## MgCr2Te4 (space group I41/amd)
DFT-PBEsol results
length of lattice vector a: 8.117 Å
lattice parameter c: 11.45 Å

## rhombohedral ordered In$_{0.25}$Ga$_{0.75}$Se$_{0.75}$S$_{0.25}$ (space group R3m, rhombohedral)
r²SCAN+D3(BJ) results
length of lattice vector a: 7.548 Å
lattice parameter c: 48.56 Å

## wolframite-type NbO$_{4}$Sc, vanadium-on-niobium substitution, doped with 25% vanadium
hybrid DFT (HSE06) results
length of lattice vector a: 4.778 Å
cell parameter along the b axis: 5.645 Å
lattice parameter c: 5.033 Å
average bond length at the dopant site (6 nearest neighbors): 1.905 Å
relative change in volume per atom: -2.160 %

## trigonal ordered Sn$_{0.75}$Ge$_{0.25}$S$_{0.25}$Se$_{1.75}$ (space group P3m1, trigonal), bismuth-on-selenium substitution (site 6 of 7), 1 of 21 replaced
r²SCAN+D3(BJ) results
length of lattice vector a: 3.751 Å
lattice parameter c: 24.92 Å
average bond length at the dopant site (3 nearest neighbors): 2.929 Å
relative change in volume per atom: 1.319 %

## triclinic CKN$_{6}$O$_{2}$ (space group P$\bar{1}$, triclinic), boron-on-carbon substitution, 1 of 4 replaced
hybrid DFT (HSE06) results
length of lattice vector a: 5.128 Å
cell parameter along the b axis: 7.094 Å
lattice parameter c: 8.663 Å
average bond length at the dopant site (3 nearest neighbors): 1.479 Å
relative change in volume per atom: 0.842 %

## Mo4S5Se3 (space group P3m1)
r²SCAN+D3(BJ) results
length of lattice vector a: 3.217 Å
lattice parameter c: 25.16 Å

## orthorhombic IrSiTi (space group Pnma, orthorhombic), tungsten-on-titanium substitution, 1 of 8 replaced
DFT (r2SCAN) results
length of lattice vector a: 6.257 Å
cell parameter along the b axis: 3.835 Å
lattice parameter c: 7.200 Å
average bond length at the dopant site (11 nearest neighbors): 2.810 Å
relative change in volume per atom: -0.407 %

## hexagonal NNi$_{3}$ (space group P6$_{3}$22, hexagonal), phosphorus-on-nitrogen substitution, doped with 25% phosphorus
DFT (r2SCAN) results
length of lattice vector a: 4.694 Å
lattice parameter c: 4.275 Å
average bond length at the dopant site (6 nearest neighbors): 2.114 Å
relative change in volume per atom: 6.227 %

## orthorhombic CdMgSe$_{3}$Zn (space group Imm2, orthorhombic)
hybrid DFT (HSE06) results
length of lattice vector a: 4.185 Å
cell parameter along the b axis: 4.189 Å
lattice parameter c: 17.87 Å
density: 4.655 g cm⁻³
mean nearest-neighbour (NN) spacing: 2.544 Å
smallest interatomic separation: 2.493 Å

## monoclinic BaGa$_{2}$MgPt$_{2}$ (space group C2/m, monoclinic)
DFT-PBEsol results
length of lattice vector a: 7.652 Å
cell parameter along the b axis: 4.402 Å
lattice parameter c: 7.531 Å
density: 9.050 g cm⁻³
mean nearest-neighbour (NN) spacing: 2.757 Å
average nearest-neighbor distance around Mg (CN = 12): 2.875 Å

## stannite Ag$_{2}$S$_{4}$SnZn, silicon-on-tin substitution, 1 of 4 replaced
DFT (r2SCAN) results
length of lattice vector a: 5.419 Å
lattice parameter c: 12.18 Å
average bond length at the dopant site (4 nearest neighbors): 2.158 Å
relative change in volume per atom: -2.444 %

## wurtzite CdSe (space group P6$_{3}$mc, hexagonal)
DFT (r2SCAN) results
length of lattice vector a: 4.347 Å
lattice parameter c: 7.089 Å
lab value: a = 4.3, c = 7.01 Å (wurtzite, 300 K)

## kesterite Cu$_{2}$GeS$_{4}$Zn, titanium-on-zinc substitution, 1 of 4 replaced
DFT (r2SCAN) results
length of lattice vector a: 5.315 Å
lattice parameter c: 10.61 Å
average bond length at the dopant site (4 nearest neighbors): 2.394 Å
relative change in volume per atom: 1.107 %

## rock-salt NSc (space group Fm$\bar{3}$m, cubic), hafnium-on-scandium substitution, doped with 12.5% hafnium
DFT (r2SCAN) results
length of lattice vector a: 4.506 Å
average bond length at the dopant site (6 nearest neighbors): 2.224 Å
relative change in volume per atom: -0.255 %

## KTiF2Cl2 (space group P4/mmm)
DFT (r2SCAN) results
length of lattice vector a: 3.912 Å
lattice parameter c: 8.255 Å

## orthorhombic BFe (space group Pnma, orthorhombic)
DFT-PBEsol results
length of lattice vector a: 5.318 Å
cell parameter along the b axis: 2.939 Å
lattice parameter c: 3.958 Å
density: 7.156 g cm⁻³
mean nearest-neighbour (NN) spacing: 1.955 Å
smallest interatomic separation: 1.793 Å
lab value: a = 5.493 Å (polycrystal, XRD, on the paper's own axes), density 6.706 g/cm³ (X-ray)